DFT results

Q: What does HSE06 hybrid DFT give for L21 TiRu₂Ge?
A: The calculated smallest direct gap is 0.932 eV.

Task: estimate the WC result for Fr2RbH3 [I4/mmm] (-2% biaxial strain in the (100) plane).
Answer: calculated smallest direct gap 1.966 eV

Task: estimate the HISS result for Mg₃SSe₂ [No. 71].
Answer: calculated smallest direct gap 3.409 eV

Task: estimate the HSE06 hybrid DFT result for Cu₂Ga₂GeO₆ [No. 12] (external pressure of 9 GPa).
Answer: calculated smallest direct gap 2.653 eV

Q: What does HSE06 hybrid DFT give for InGa2BP4 [R3m] (-0.5% biaxial strain in the (0001) plane)?
A: The calculated smallest direct gap is 0.877 eV, the E_strain is 0.576 meV/atom and the mean in-plane stress σ_∥ (positive = tensile) is -0.956 GPa.

Experiment gives unstrained KSbS2 (C2/c) a band gap of 1.67 eV (polycrystal, 300 K, database entry flagged as not calculated).
Task: estimate the r2SCAN meta-GGA result for KSbS₂ [No. 15] (under uniaxial strain of +1.5% in the [010] direction, other dimensions fixed).
Answer: calculated smallest direct gap 1.933 eV

Q: What does HSE06 hybrid DFT give for MgHgS₂ [No. 160] (external pressure of 4 GPa)?
A: The calculated smallest direct gap is 1.803 eV.

Task: estimate the optB88-vdW result for Li₂TlGaSe₄ [No. 82].
Answer: calculated smallest direct gap 1.265 eV

Task: estimate the DD-r²SCANH+SOC result for MgGa₂PbN₄ [No. 121].
Answer: calculated smallest direct gap 1.750 eV

Q: What does HSE06 hybrid DFT give for ZrSnO₄ [No. 14]?
A: The calculated smallest direct gap is 4.400 eV.

Task: estimate the r2SCAN meta-GGA result for ScYN2 [Pmm2].
Answer: calculated smallest direct gap 0.456 eV

Q: What does HSE06 hybrid DFT give for rubidium azide (RbN₃) [No. 123] (in the unit cell of KN₃)?
A: The calculated smallest direct gap is 5.122 eV.

Task: estimate the r2SCAN meta-GGA result for spinel CdAl2O4 [Fd-3m] (+4.5% shear strain between [110] and [001]).
Answer: calculated smallest direct gap 3.197 eV

Task: estimate the HSE06 hybrid DFT result for K₂CdO₂ [No. 139].
Answer: calculated smallest direct gap 3.047 eV

Q: What does ωB97X give for GaAl₂P₂As [No. 156] (under uniaxial strain of +2% in the [112̄0] direction, other dimensions fixed)?
A: The calculated smallest direct gap is 6.824 eV.

Task: estimate the HSE06+D3(BJ) result for Sn₂TiS₂Se₄ [No. 164] (+3% biaxial strain parallel to (0001)).
Answer: calculated smallest direct gap 0.718 eV, E_strain 17.91 meV/atom and mean in-plane stress σ_∥ (positive = tensile) 4.168 GPa

Q: What does HSE06 hybrid DFT give for InB₃N₄ [No. 8] (+0.5% biaxial strain parallel to (001))?
A: The calculated smallest direct gap is 1.956 eV.

Q: What does DFT-LDA give for Pb₂Cd₂S₃Te [No. 6] (+4.5% [010] uniaxial strain)?
A: The calculated smallest direct gap is 1.158 eV.

Task: estimate the rMGGAC result for YNaSTe [R3m].
Answer: calculated smallest direct gap 2.878 eV

Q: What does HSE06 hybrid DFT give for Rb₂AuAgTe₂ [No. 12]?
A: The calculated smallest direct gap is 2.316 eV.

Experimentally, Ga2AlN3 (alloy, P63mc) has a band gap of 4.09 eV (film, photoluminescence peak).
Q: What does TASK give for Ga₂AlN₃ [No. 119] (external pressure of 10 GPa)?
A: The calculated smallest direct gap is 3.934 eV.

In the lab, GaN (zincblende, F-43m) at ambient pressure shows a band gap of 3.3 eV (0 K).
Q: What does WC give for zincblende gallium mononitride (external pressure of 12 GPa)?
A: The calculated smallest direct gap is 1.935 eV.

Measurements on unstrained Sc2Se3 (Fddd) find a band gap of 2.13 eV.
Q: What does DFT (PBEsol) give for scandium sesquiselenide (Sc₂Se₃) [No. 71] (-0.5% [010] uniaxial strain)?
A: The calculated smallest direct gap is 1.157 eV.

Task: estimate the mBJ result for ScGaAlN₃ [No. 156] (+0.5% [11̄00] uniaxial strain).
Answer: calculated smallest direct gap 2.850 eV

Task: estimate the HSE06+D3(BJ) result for LuBrI₂ [No. 11] (+1.5% biaxial strain parallel to (010)).
Answer: calculated smallest direct gap 3.386 eV, E_strain 1.247 meV/atom and mean in-plane stress σ_∥ (positive = tensile) 0.365 GPa

Experiment gives unstrained MoTe2 (P63/mmc) a smallest direct gap of 1.03 eV (room-temperature photoluminescence).
Q: What does mBEEF give for 2H-MoTe2 [P63/mmc] (-1% uniaxial strain along [0001])?
A: The calculated smallest direct gap is 1.025 eV.

Task: estimate the HSE12 result for Sr₂LaTaO₆ [No. 12].
Answer: calculated smallest direct gap 5.887 eV

In experiments on unstrained GeO2 (rutile, P42/mnm), the band gap is 4.68 eV (10 K, optical absorption).
Q: What does HSEsol give for α-PbO2-type germanium(IV) oxide [No. 60] ((001) biaxial strain, ε_∥ = +1.5%, ε_⊥ = 0)?
A: The calculated smallest direct gap is 3.506 eV.

Task: estimate the r²SCAN50 result for Cu2HgSiSe4 [I-42m].
Answer: calculated smallest direct gap 3.369 eV

Task: estimate the r2SCAN meta-GGA result for Ca₂MgN₂ [No. 12] (-1% biaxial strain parallel to (001)).
Answer: calculated smallest direct gap 0.646 eV

Task: estimate the HSE06 hybrid DFT result for InNbO4 [C2/m] (on the lattice of GaNbO4).
Answer: calculated smallest direct gap 5.520 eV

Task: estimate the mTASK result for SnSi₇ [No. 38].
Answer: calculated smallest direct gap 1.033 eV